Benchmark for HoCoB5O10 (P21/c)

Volume: calculated: r2SCAN+U 8.85 Å³/atom | expt.: 8.87 Å³/atom (diffraction)